Computed values

compound	space group	system	measured	functional	remark	theoretical band gap Eg [eV]
ScNi2Ga	Fm-3m	(110) surface, 6.3 Å film	-	DFT-HSE06	-	0.00
orthorhombic Zr3AlO	Cmcm	-	-	DFT-HSE06	-	0.00
cubic AuInSn	F-43m	-	-	DFT-PBEsol	-	0.00
Ca2Pd3	P4/mbm	(100) surface, 10.5 Å film	-	DFT-HSE06	-	0.00
Cd3ZnS3Te	Cm	(010) surface, 4.1 Å film	-	DFT (LDA)	-	2.62
orthorhombic Cu2SnS3	Fdd2	-	-	DFT-HSE06	-	0.53
tetragonal ScTi4Rh5	P4/mmm	-	-	HSE12s	-	0.00
monoclinic Ag8Si	C2/m	-	-	DFT-HSE06	-	0.00
(110)-oriented orthorhombic Mo2RhNi surface	Pmmm	slab thickness = 11.0 Å	-	HISS	-	0.00
(100)-oriented tetragonal MoCoNi2Si5 surface	I-4m2	slab thickness = 3.8 Å	-	vdW-DF2	-	0.00
hexagonal BeO	P63/m	-	BeO (wurtzite, P63mc): band gap 10.6 eV	TASK	-	9.17
rhombohedral Bi3Te4	R-3m	-	-	HSE06+D3(BJ)	-	0.00
Mg2CdHgTe4	P3m1	(11-20) surface, 4.6 Å film	-	SOGGA	-	2.26
PbSnTe2	-	(11-20) film, about 9 Å thick ({110} on the underlying cubic axes), with S for the outermost Te	-	DFT-r2SCAN	-	0.94
TaVSi	P4/nmm	(100) surface, 15.8 Å film	-	DFT-PBEsol	-	0.00
(010)-oriented monoclinic MgZn3SSe3 surface	Cm	slab thickness = 10.0 Å	-	DFT-HSE06	-	3.26
monoclinic Rb3LiAg2Bi2	Pm	-	-	BEEF-vdW	-	0.61
Ti3Pt2NiGe3	Imm2	-	-	DFT-HSE06	-	1.09
(10-10)-oriented hexagonal SrCu3Si2 surface	P63/mmc	slab thickness = 3.5 Å	-	DFT-HSE06	-	0.00
Ca2BiF	P21/c	(001) surface, 6.9 Å film	-	GW (G0W0 from r²SCAN)	-	2.39
tetragonal FeRh4AuGa2	P4/mmm	-	-	DFT-HSE06	doubtful: it relaxed to a cell whose proportions differ from the given one's by over 8%	0.00
(0001)-oriented hexagonal Ca3Sn surface	P63/mmc	slab thickness = 11.1 Å	-	DFT-HSE06	-	0.00
TaMn2S6	C2/m	-	-	r²SCAN+rVV10	-	0.00
(001)-oriented monoclinic Rb2ZrCl2I4 surface	C2/m	slab thickness = 19.2 Å	-	DFT-HSE06	-	2.95